{"formula": "cubic trilithium antimonide", "experiment": "volume = 17.64 Å³/atom (diffraction)", "xc": "PET-MAD-S 1.6 (machine-learned potential)", "V/N [Å^3/atom]": 17.5}
{"formula": "AlGaSb2", "sg": "No. 115", "case": "-1.2% biaxial strain in the (001) plane", "xc": "PBEsol+D3(BJ)", "V/N [Å^3/atom]": 27.7}
{"formula": "Al2HgC2", "sg": "No. 164", "xc": "PBEsol", "V/N [Å^3/atom]": 13.0}
{"formula": "Li2O", "sg": "Fm-3m", "case": "-2% biaxial strain in the (001) plane", "experiment": "unstrained Li2O (Fm-3m): volume = 8.18 Å³/atom (diffraction)", "xc": "LDA", "V/N [Å^3/atom]": 7.6}
{"formula": "TaWMo", "sg": "P3m1", "xc": "PET-OMat-S (machine-learned potential)", "V/N [Å^3/atom]": 16.6}
{"formula": "zinc-blende carborundum", "experiment": "volume = 10.35 Å³/atom (diffraction)", "xc": "GFN1-xTB (tight binding)", "V/N [Å^3/atom]": 11.3}
{"formula": "Cd2HgSSe2", "sg": "I-4m2", "xc": "PBEsol+D3", "V/N [Å^3/atom]": 26.6}
{"formula": "zinc aluminate spinel", "sg": "No. 227", "case": "at 6 GPa", "experiment": "ZnAl2O4 (Fd-3m) at ambient pressure: volume = 9.46 Å³/atom (diffraction)", "xc": "PBEsol", "V/N [Å^3/atom]": 9.2}
{"formula": "ZnCa2As2", "sg": "No. 139", "xc": "PET-OMat-S (machine-learned potential)", "V/N [Å^3/atom]": 28.5}
{"formula": "pyrite FeS2", "sg": "Pa-3", "experiment": "volume = 13.25 Å³/atom (295 K, diffraction)", "xc": "PET-OMAD-S (machine-learned potential)", "V/N [Å^3/atom]": 12.6}
{"formula": "CsRbO6Br2", "sg": "R3m", "xc": "PBEsol", "V/N [Å^3/atom]": 18.8}
{"formula": "VTaN", "sg": "No. 129", "xc": "WC", "V/N [Å^3/atom]": 11.4}
{"formula": "c-boron nitride", "case": "-1% biaxial strain in the (001) plane", "experiment": "unstrained BN (F-43m): volume = 5.91 Å³/atom (diffraction)", "xc": "PBEsol", "V/N [Å^3/atom]": 5.8}
{"formula": "rock-salt lead monotelluride", "case": "at 3 GPa", "experiment": "PbTe (Fm-3m) at ambient pressure: volume = 29.18 Å³/atom (diffraction)", "xc": "PBEsol", "V/N [Å^3/atom]": 31.5}
{"formula": "antifluorite disodium selenide", "case": "+1% biaxial strain in the (111) plane", "experiment": "unstrained Na2Se (Fm-3m): volume = 26.31 Å³/atom (diffraction)", "xc": "PBEsol", "V/N [Å^3/atom]": 26.2}
{"formula": "CaZn2P2", "sg": "P-3m1", "experiment": "volume = 19.31 Å³/atom (diffraction)", "xc": "r2SCAN", "V/N [Å^3/atom]": 19.0}
{"formula": "zinc-blende ZnO", "case": "+2.4% uniaxial strain along [110]", "experiment": "unstrained ZnO (P63mc): volume = 11.90 Å³/atom (293 K, diffraction)", "xc": "PBE+D3(BJ)", "V/N [Å^3/atom]": 12.2}
{"formula": "Cs2RbCl3", "sg": "P-3m1", "xc": "PBEsol", "V/N [Å^3/atom]": 32.4}
{"formula": "wurtzite zinc monosulfide", "case": "+1.5% biaxial strain in the (0001) plane", "experiment": "unstrained ZnS (P63mc): volume = 19.81 Å³/atom (diffraction)", "xc": "PBEsol", "V/N [Å^3/atom]": 19.6}
{"formula": "Mo2Ti4CN", "sg": "No. 164", "xc": "PBEsol", "V/N [Å^3/atom]": 12.9}
{"formula": "ZB indium monophosphide", "experiment": "volume = 25.03 Å³/atom (diffraction)", "xc": "PBEsol", "V/N [Å^3/atom]": 25.3}
{"formula": "Li2CaGeO4", "sg": "I-42m", "experiment": "volume = 10.89 Å³/atom (diffraction)", "xc": "PBEsol", "V/N [Å^3/atom]": 10.8}
{"formula": "Ca2PI", "sg": "R-3m", "case": "at 4 GPa", "experiment": "Ca2PI (R-3m) at ambient pressure: volume = 29.75 Å³/atom (diffraction)", "xc": "PBEsol", "V/N [Å^3/atom]": 26.1}
{"formula": "Cu", "sg": "Fm-3m", "case": "-1.5% biaxial strain in the (001) plane", "experiment": "unstrained Cu (Fm-3m): volume = 11.79 Å³/atom (293 K, diffraction)", "xc": "ADP (force field)", "V/N [Å^3/atom]": 11.7}
{"formula": "AgScSe2", "sg": "No. 164", "xc": "AM05", "V/N [Å^3/atom]": 20.9}
{"formula": "cubic boron monoarsenide", "case": "+1.6% uniaxial strain along [001]", "experiment": "unstrained BAs (F-43m): volume = 13.63 Å³/atom (diffraction)", "xc": "GFN1-xTB (tight binding)", "V/N [Å^3/atom]": 13.2}
{"formula": "Heusler AlPd2Zr", "sg": "No. 225", "xc": "PBEsol", "V/N [Å^3/atom]": 16.3}
{"formula": "L10 IrNb", "experiment": "volume = 15.65 Å³/atom (diffraction)", "xc": "optB86b-vdW", "V/N [Å^3/atom]": 15.8}
{"formula": "body-centered cubic columbium", "case": "at 5 GPa", "experiment": "Nb (Im-3m) at ambient pressure: volume = 18.07 Å³/atom (diffraction)", "xc": "EAM (force field)", "V/N [Å^3/atom]": 17.6}
{"formula": "potassium fluoride", "sg": "No. 225", "case": "at 9 GPa", "experiment": "KF (Fm-3m) at ambient pressure: volume = 19.11 Å³/atom (diffraction)", "xc": "WC", "V/N [Å^3/atom]": 15.8}
{"formula": "TaHfN2", "sg": "No. 164", "xc": "r2SCAN", "V/N [Å^3/atom]": 11.3}
{"formula": "B2 MoTa", "xc": "PET-OMAD-S (machine-learned potential)", "V/N [Å^3/atom]": 16.3}